Crystal, Symmetry, System, Theory, Remark, Volume [Å³/atom], measured
FeCo3Pt4Ni6, Pm, -, r2SCAN, -, 12.4, -
Cu2 O2 Sr1, I4₁/amd, -, rigid-ion Morse (force field), doubtful: it relaxed to a cell whose proportions differ from the given one's by over 8%, 13.7, -
Co1 Fe3 Mn2 Pt2, Pmm2, -, HISS, doubtful: the cell isn't fully relaxed, 14.4, -
Sc2In2P3F3, C2, -, PBEsol, -, 19.9, -
N2 O1 S1 Sb2 Th4, C222, -, LAK, -, 23.8, -
Co4 Ge3 Ti1, I4/mmm, biaxially strained by +2.4% in the (001) plane, PBEsol, -, 12.1, -
Cd1 Hg4 Se1 Te4, Imm2, biaxially strained by -2% in the (001) plane, r2SCAN, -, 33.7, -
Cu2 S4 Zn1 Zr1, Pmn2₁, -, PET-OMat-S+D3(BJ) (machine-learned potential), -, 19.4, -
C₁₃H₆Cl₂N₃O₂, P2₁/c, biaxially strained by -3% in the (001) plane, r²SCAN+D3(BJ), -, 11.4, "unstrained C13H6Cl2N3O2 (P21/c): volume 12.42 Å³/atom (293 K, diffraction)"
Ge1 Hf1 Y1, P4/nmm, -, GAM, -, 23.1, -
In2Bi3Sb, P-6m2, -4.5% uniaxial strain along [0001], PET-MAD-S 1.6 (machine-learned potential), -, 29.6, -
Au2 Ge1 S2 Se2 Sr1, P2₁2₁2, -, PBEsol, -, 24.8, -